Calculated properties

We ran r2SCAN meta-GGA on Cs2RbRuO4 in C2 and found that its maximum spin moment within an atomic sphere is 0.47 μB.

When FeBAs2O6 in C2/c is calculated with r2SCAN+U+rVV10, the maximum spin moment within an atomic sphere is 3.95 μB.

We ran r2SCAN meta-GGA on Sr2MnMoN4 in Pmmn and found that its maximum spin moment within an atomic sphere is 3.62 μB.

We ran r2SCAN+U+rVV10 on Co(O2)F4 in P-1 and found that its maximum spin moment within an atomic sphere is 2.81 μB.

We ran r2SCAN meta-GGA on Mg2Fe3P in R-3m and found that its maximum spin moment within an atomic sphere is 2.42 μB.

When SrCoPdGe2 in I-4m2 is calculated with r2SCAN meta-GGA, the maximum spin moment within an atomic sphere is 1.58 μB.

We ran r2SCAN meta-GGA on Sc3Al2 in P42/mnm and found that its maximum spin moment within an atomic sphere is 0.24 μB and its energy of the most stable non-altermagnetic spin configuration with respect to the most stable altermagnetic one is -0.9 meV per magnetic atom.

When Mg2CrPt9 in P4/mmm is calculated with r2SCAN meta-GGA, the maximum spin moment within an atomic sphere is 3.05 μB.

We ran r2SCAN meta-GGA on FePd4Ag2 in R-3m and found that its maximum spin moment within an atomic sphere is 3.32 μB.

When SrCoN3 in C2/m is calculated with r2SCAN meta-GGA, the maximum spin moment within an atomic sphere is 1.11 μB.

When NiHfTeO6 in P-31c is calculated with r2SCAN+U, the maximum spin moment within an atomic sphere is 1.76 μB, the average spin splitting in the highest 1 eV of occupied states is 0.018 eV, the avg. spin splitting (CBM to CBM + 1 eV) is 0.020 eV and the energy of the most stable non-altermagnetic spin configuration with respect to the most stable altermagnetic one is 1.1 meV per magnetic atom.

When BiMn2O2(PO4) in Pnma is calculated with r2SCAN+U, the maximum spin moment within an atomic sphere is 4.17 μB, the average spin splitting in the highest 1 eV of occupied states is 0.002 eV, the avg. spin splitting (CBM to CBM + 1 eV) is 0.010 eV and the energy of the most stable non-altermagnetic spin configuration with respect to the most stable altermagnetic one is 1.1 meV per magnetic atom.

When SrAcCrO4 in I4mm is calculated with r2SCAN+U, the maximum spin moment within an atomic sphere is 2.35 μB.

We ran r2SCAN meta-GGA on GaRuSbO6 in P42nm and found that its maximum spin moment within an atomic sphere is 1.14 μB and its energy of the most stable non-altermagnetic spin configuration with respect to the most stable altermagnetic one is -5.5 meV per magnetic atom.

When Na3AmI6 in C2 is calculated with r2SCAN+rVV10, the maximum spin moment within an atomic sphere is 6.04 μB.

When Zr3CoGa in C2/m is calculated with r2SCAN meta-GGA, the maximum spin moment within an atomic sphere is 0.63 μB.

We ran r2SCAN meta-GGA on W2Mn3Si in R-3m and found that its maximum spin moment within an atomic sphere is 1.94 μB.

We ran r2SCAN meta-GGA on CrPd5Ag2 in I4/mmm and found that its maximum spin moment within an atomic sphere is 3.34 μB.

When Mg14NiFeO16 in P4/mmm is calculated with r2SCAN+U, the maximum spin moment within an atomic sphere is 3.43 μB.

We ran r2SCAN+U on tavorite LiMn(PO4)(OH) and found that its maximum spin moment within an atomic sphere is 3.40 μB.

We ran r2SCAN meta-GGA on CaZn2(O2)(PO4)2 in C2/c and found that its maximum spin moment within an atomic sphere is 0.56 μB, its average spin splitting in the highest 1 eV of occupied states is 0.005 eV, its avg. spin splitting (CBM to CBM + 1 eV) is 0.00 eV and its energy of the most stable non-altermagnetic spin configuration with respect to the most stable altermagnetic one is 0.0 meV per magnetic atom.

We ran r2SCAN+U on CsPuTaO6 in Imma and found that its maximum spin moment within an atomic sphere is 2.12 μB and its energy of the most stable non-altermagnetic spin configuration with respect to the most stable altermagnetic one is -2.5 meV per magnetic atom.

We ran r2SCAN+U on Tl2PuI4Br2 in P-1 and found that its maximum spin moment within an atomic sphere is 4.20 μB.

We ran r2SCAN+U on Ce4FeO10 in P2/c and found that its maximum spin moment within an atomic sphere is 3.90 μB.

We ran r2SCAN+U on Ti2V2O7 in C2/m and found that its maximum spin moment within an atomic sphere is 1.53 μB.

We ran r2SCAN meta-GGA on Ba2YbRuO6 in Fm-3m and found that its maximum spin moment within an atomic sphere is 1.54 μB. Measurements on it find an ordered moment of 2.57 μB (for Ru, 10 K, neutron powder diffraction).

We ran r2SCAN meta-GGA on YbB2 in P6/mmm and found that its maximum spin moment within an atomic sphere is 0.39 μB.

When Ba3NiSb2O9 in P-3m1 is calculated with r2SCAN+U, the maximum spin moment within an atomic sphere is 1.73 μB.

We ran r2SCAN+rVV10 on Rb3Fe2S4 in Pnma and found that its maximum spin moment within an atomic sphere is 3.37 μB, its average spin splitting in the highest 1 eV of occupied states is 0.004 eV and its avg. spin splitting (CBM to CBM + 1 eV) is 0.004 eV.

When LiCuP3O9 in P212121 is calculated with r2SCAN+U, the maximum spin moment within an atomic sphere is 0.78 μB, the average spin splitting in the highest 1 eV of occupied states is 0.009 eV, the avg. spin splitting (CBM to CBM + 1 eV) is 0.001 eV and the energy of the most stable non-altermagnetic spin configuration with respect to the most stable altermagnetic one is 0.0 meV per magnetic atom.

When Ca2MoO4F in C2/m is calculated with r2SCAN+U, the maximum spin moment within an atomic sphere is 0.50 μB.

We ran r2SCAN meta-GGA on Mn2FeGa in Fm-3m and found that its maximum spin moment within an atomic sphere is 3.39 μB.